Calculated properties

Task: estimate the r2SCAN meta-GGA result for the V-Zn-Al compound V₄ZnAl in P4/mmm.
Answer: V/N 14.0 Å³ per atom

Task: estimate the DFT (PBEsol) result for C15 HfV₂ in Fd-3m.
Answer: V/N 15.7 Å³ per atom
In the lab, it shows a volume of 16.80 Å³/atom (diffraction).

Task: estimate the r2SCAN meta-GGA result for radium lanthanum iron oxide (RaLaFe₂O₅) in P4/mmm.
Answer: energy of the lowest non-ferromagnetic order relative to the ferromagnetic state -174 meV per magnetic atom

Task: estimate the r2SCAN+rVV10 result for cubic V₃Sn(100) on a cubic C(110) substrate, coincidence cell 4.
Answer: minimum interfacial distance 1.94 angstrom

Q: What does r2SCAN+rVV10 with HSE06 band edges give for Fm-3m ErSb(100) on Fm-3m SrS(100), fit 2 (remark: this method failed a lab check: a barrier's change between two metals on one substrate; 4f levels left out)?
A: The barrier height Φ_Bn is 1.62 eV and the barrier height Φ_Bp is 1.79 eV.

Q: What does HSE06 hybrid DFT give for Si₂H₂Se₃ in P6₁?
A: The computed minimum direct energy gap is 3.95 eV and the computed band gap in the presence of spin-orbit coupling is 3.79 eV.

Task: estimate the r2SCAN+rVV10 with HSE06 band edges result for Fm-3m TiN(100) on P-31m Li2ZrF6(10-10) (remark: this method failed a lab check: a barrier's change between two metals on one substrate).
Answer: barrier height Φ_Bn 1.10 eV and barrier height Φ_Bp 7.89 eV

Q: What does r2SCAN+rVV10 give for monolayer Sb₂Te₃ in contact with Au(111)?
A: The unrelaxed W_sep is 0.763 J/m2, the height of the monolayer above the substrate surface is 2.71 angstrom, the contact work function is 5.35 eV and the vacuum-level shift ΔE_vac upon sheet adsorption is -0.925 eV.